{"formula": "InAl3Sb4", "sg": "P3m1", "xc": "PET-OMat-S (machine-learned potential)", "volume per atom [A^3/atom]": 31.7}
{"formula": "IrRhZnGa", "sg": "F-43m", "case": "+1.5% biaxial strain in the (110) plane", "xc": "r2SCAN+SOC", "volume per atom [A^3/atom]": 13.7}
{"formula": "BaGaGeZn2", "sg": "#107", "xc": "GGA-PBEsol", "volume per atom [A^3/atom]": 20.9}
{"formula": "MgNa2Te4Ti", "sg": "#10", "xc": "PET-OMAD-S (machine-learned potential)", "volume per atom [A^3/atom]": 27.0}
{"formula": "B2PtRh", "sg": "#119", "case": "3 GPa", "xc": "GGA-PBEsol", "volume per atom [A^3/atom]": 13.0}
{"formula": "PtTiZr2", "sg": "#123", "xc": "PET-OMAD-S (machine-learned potential)", "volume per atom [A^3/atom]": 18.6}
{"formula": "Ge2LaO10Sc2Y", "sg": "#5", "xc": "GGA-PBEsol", "volume per atom [A^3/atom]": 12.9}
{"formula": "Ni2RhSc", "sg": "#123", "xc": "HSE", "remark": "doubtful: it relaxed to a cell whose proportions differ from the given one's by over 8%", "volume per atom [A^3/atom]": 13.9}
{"formula": "InO4Ta", "sg": "#12", "case": "+1.5% [010] uniaxial strain", "xc": "r2SCAN+D3(BJ)", "volume per atom [A^3/atom]": 14.2, "experiment": "unstrained InO4Ta (P2/c): volume = 11.98 Å³/atom (diffraction)"}
{"formula": "wurtzite MgSe", "sg": "P63mc", "case": "-1% biaxial strain in the (0001) plane", "xc": "r2SCAN+D3(BJ)-ATM", "volume per atom [A^3/atom]": 25.7}
{"formula": "Ga2SSe3Zn", "sg": "#1", "xc": "MS-B86bl", "volume per atom [A^3/atom]": 24.1}
{"formula": "Al2InN3", "sg": "#119", "case": "10 GPa", "xc": "r²SCAN", "volume per atom [A^3/atom]": 11.4}